DFT (r2SCAN) predicts that Pb$_{3}$Cd$_{2}$S$_{5}$ in I4/mmm, No. 139 has a volume of 24 Å³/atom.
In experiments on La2Si2O7 (P-1), the volume is 13.17 Å³/atom (diffraction). SevenNet-0 (machine-learned potential) gives La2Si2O7 in C2/m a volume of 15 Å³/atom.